{"compound": "TiO2 (anatase)", "system": "uniaxially strained by -0.75% along [001]", "method": "DFT-r2SCAN", "volume [Å³/atom]": 11.4, "measured": "unstrained TiO2 (I41/amd): volume = 11.35 Å³/atom (298 K, diffraction)"}
{"compound": "FeCoPd2", "space_group": "Fm-3m, #225", "method": "DFT-PBEsol", "lattice constant a [Å]": 5.958, "density [g/cm³]": 10.29, "mean distance to the nearest neighbour [Å]": 2.580}
{"compound": "Bi4Ti3O12", "space_group": "C2/m, #12", "method": "DFT-PBE", "lattice constant a [Å]": 5.548, "lattice constant b [Å]": 5.449, "lattice constant c [Å]": 16.99, "density [g/cm³]": 7.620, "mean distance to the nearest neighbour [Å]": 2.000, "β of the conventional cell [°]": 96.22, "measured": "Bi4Ti3O12 (phase not stated): density = 7.85 g/cm³ (298 K, orthorhombic crystals)"}
{"compound": "DySmMn8C2", "space_group": "P6/mmm", "method": "DFT-PBE", "lattice constant a [Å]": 5.173, "lattice constant c [Å]": 6.811}
{"compound": "perovskite MgGeO3", "space_group": "Pnma, #62", "system": "+1% (001) biaxial strain", "method": "HSE06@PBE", "computed band gap [eV]": 4.52, "measured": "unstrained MgGeO3 (Pbca): optical gap = 5.68 eV (polycrystal, 295 K, diffuse reflectance)"}
{"compound": "SnO", "system": "nanosheet, isotropic in-plane strain of +2%", "method": "DFT (LDA)", "remark": "without LO-TO splitting", "highest zone-center phonon [cm-1]": 519}
{"compound": "LaNiSnH2", "space_group": "P6_3/mmc, #194", "method": "DFT-r2SCAN", "volume [Å³/atom]": 14.8}
{"compound": "PbSi2N4", "space_group": "P2_1/m, #11", "method": "DFT-r2SCAN", "remark": "doubtful", "hole mass (harmonic mean over directions) [m_e]": 1.582}
{"compound": "HfZrAlN3", "space_group": "P3m1", "method": "DFT-PBE", "volume [Å³/atom]": 10.9}
{"compound": "Li2Mn2PAs", "space_group": "P4mm", "method": "DFT-PBEsol", "magnetic moment [μB/atom]": 0.00}
{"compound": "PtZrSSe3", "system": "nanosheet, isotropic in-plane strain of +1.5%", "method": "GFN1-xTB (tight binding)", "energy relative to the unstrained cell [meV/atom]": 2.900, "mean in-plane stress, positive in tension [N/m]": 0.802}
{"compound": "MgY2Te4", "space_group": "P-6m2", "method": "DFT-r2SCAN", "hole mass (harmonic mean over directions) [m_e]": 0.743}